DFT results

Compound; Space group; Method; Result; experimental value
HfCo₆Si₄; P6̄m2, no. 187; r²SCAN; "log moment slope with log volume 6.02; hydrostatic bulk modulus 215 GPa"; -
CuTaO₃; R3̄, no. 148; r2SCAN + SOC; r2SCAN gap with the coupling 1.63 eV; CuTaO3 (R-3c): band gap = 2.23 eV (powder, diffuse reflectance)
USbSe₄; C2/m, no. 12; r2SCAN+rVV10 shifted to the HSE06 gap; "refractive index at long wavelengths 3.23; electronic permittivity 10.4; refractive index at 589 nm 3.92; birefringence at long wavelengths 0.745; birefringence at 589 nm 1.207; onset of direct absorption at 1 per μm 1.33 eV"; -
HgTaI₆; C2/m, no. 12; r2SCAN+rVV10; energy of formation -0.41 eV/atom; -
CsKNa₂Te₂; P4mm, no. 99; r2SCAN+rVV10; distance to the next valence band 0.00 eV; -
Na₃PO₂S₂; Pbca, no. 61; r²SCAN; "nearest neighbours (P–O) 1.53 Å; nearest neighbours (P–S) 2.06 Å; nearest neighbours (Na–O) 2.24 Å"; -
Sc2Al2Ge2C; I4/mmm; r²SCAN; "permittivity at 633 nm (ε1) 6.4; permittivity at 633 nm (ε2) 25"; -
CeTeO₅; C2/c, no. 15; r2SCAN shifted to the HSE06 gap; "onset of direct absorption at 1 per μm 3.27 eV; calculated onset above band gap 0.28 eV; onset of direct absorption at 10 per μm 3.69 eV; direct absorption at 589 nm 0.00 per μm; efficiency of an ideal solar cell 0.5 μm thick by direct absorption 2.2 %"; -